Ir2Si (space group Pnma) by DFT (PBEsol) -> K$_0$ 309 GPa
Cl$_6$VZr (space group P$\bar{3}$1c, No. 163) by r²SCAN+D3 -> K$_0$ 17 GPa
Li8As2Te (space group Immm) by DFT (r2SCAN) -> K$_0$ 36 GPa
CoLa$_3$Zn (space group C2/m, No. 12) by DFT (r2SCAN) -> K$_0$ 39 GPa
In$_3$Te$_2$ (space group P$\bar{3}$m1, No. 164) by r²SCAN+rVV10 -> K$_0$ 28 GPa
Se$_3$Ta$_2$ (space group P2$_1$/m, No. 11) by r²SCAN+rVV10 -> K$_0$ 86 GPa
Be$_3$Co$_4$V (space group P4/mmm, No. 123) by DFT (r2SCAN) -> K$_0$ 229 GPa
N$_6$OP$_4$ (space group Pnnm, No. 58) by DFT (r2SCAN) -> K$_0$ 165 GPa
Nd4AsTe3 (space group Cmmm) by r²SCAN+rVV10 -> K$_0$ 66 GPa
AlRhSc$_2$ (space group P4/mmm, No. 123) by DFT (r2SCAN) -> K$_0$ 105 GPa
AgMgZr$_2$ (space group P4mm, No. 99) by DFT (r2SCAN) -> K$_0$ 78 GPa
U2RhC2 (space group I4/mmm) by DFT (r2SCAN) -> K$_0$ 165 GPa
CHf$_4$O (space group P2$_1$/c, No. 14) by DFT (r2SCAN) -> K$_0$ 181 GPa
Ge$_5$K$_2$Mg$_3$O$_{14}$ (space group P$\bar{1}$, No. 2), no spin by r²SCAN+U -> K$_0$ 86 GPa
CsMg$_4$P$_3$ (space group P4/mmm, No. 123) by DFT (r2SCAN) -> K$_0$ 33 GPa
In$_2$Pr$_3$Sn$_3$ (space group Cmcm, No. 63) by DFT (r2SCAN) -> K$_0$ 61 GPa
Nb3Ru5B2 (space group P4/mbm) by DFT (r2SCAN) -> K$_0$ 288 GPa
Au$_4$BiMg$_5$ (space group P4/mmm, No. 123) by DFT (r2SCAN) -> K$_0$ 74 GPa
In$_2$O$_5$P (space group P$\bar{1}$, No. 2) by DFT (r2SCAN) -> K$_0$ 98 GPa
Ga2AlAs3 (space group I-4m2) by r²SCAN+rVV10 -> K$_0$ 76 GPa
nickel orthovanadate (space group Cmce, No. 64) by DFT (r2SCAN) -> K$_0$ 146 GPa [experimental value: bulk modulus 143 GPa (powder, high-pressure X-ray diffraction to 7.6 GPa)]
Fe5Ga3Ge2 (space group Cmcm) by DFT (r2SCAN) -> K$_0$ 123 GPa
ordered SrSe$_{0.5}$S$_{0.5}$ (space group R$\bar{3}$m, No. 166) by DFT (r2SCAN) -> K$_0$ 48 GPa
RbIn2As2 (space group C2/m) by r²SCAN+rVV10 -> K$_0$ 33 GPa
Bi$_4$MgO$_9$ (space group P2/c, No. 13) by DFT (r2SCAN) -> K$_0$ 91 GPa
Au$_3$Y (space group Pmmn, No. 59) by DFT (r2SCAN) -> K$_0$ 112 GPa
MgO$_4$Ti$_2$ (space group Cc, No. 9) by r²SCAN+U -> K$_0$ 163 GPa
manganous ferrite (space group Imma, No. 74) by r²SCAN+U -> K$_0$ 182 GPa [experimental value: MnFe2O4 (spinel, Fd-3m): bulk modulus 185 GPa]
Li$_2$MgS$_4$Sn (space group I$\bar{4}$, No. 82) by DFT (r2SCAN) -> K$_0$ 39 GPa
Ca6SnO8 (space group Fm-3m) by DFT (r2SCAN) -> K$_0$ 108 GPa
Co$_5$NbTi$_4$ (space group P4/mmm, No. 123) by DFT (r2SCAN) -> K$_0$ 166 GPa
AcAs (space group Fm-3m) by DFT (r2SCAN) -> K$_0$ 64 GPa